Calculated properties

SnSr₂O₄ [P4₂/ncm, #138], Rh-on-Sr substitution (RhSr), substituted fraction x = 1/8 by HSE -> calculated largest energy gap near the Fermi level 2.331 eV, calculated energy gap between occupied and unoccupied states 2.331 eV, net spin magnetization integrated over the cell 1 Bohr magnetons; vs measured: undoped SnSr2O4 (Cmce): optical gap = 4.6 eV (roughly, at an unstated temperature, by optical absorption)